{"formula": "orthorhombic tantalum tungsten carbide (TaWC2)", "sg": "Pmm2, no. 25", "xc": "DFT-PBEsol", "D(E) averaged from about 0.4 eV below to about 0.4 eV above EF [states/eV per atom]": 0.556}
{"formula": "B2 SrCd", "xc": "SCAN", "average volume per atom [A^3/atom]": 32.3, "measured": "volume = 32.07 Å³/atom (diffraction)"}
{"formula": "Li4Mg3Hg", "sg": "Im-3m", "xc": "DFT-PBE", "D(E) averaged from about 0.4 eV below to about 0.4 eV above EF [states/eV per atom]": 0.397, "highest zone-center phonon frequency of the computed cell [cm-1]": 347.2, "E_mix (ref. LiHg and LiMg, both Pm-3m) [meV per atom]": -7.328}
{"formula": "monoclinic ordered Rb0.5K0.5Re2As2(010) slab", "sg": "C2/m, no. 12", "case": "5.9 Å thick", "xc": "DFT (LDA)", "mean NN distance [Å]": 2.654, "slab thickness between the outermost nuclei [Å]": 4.749, "minimum interatomic distance [Å]": 2.439}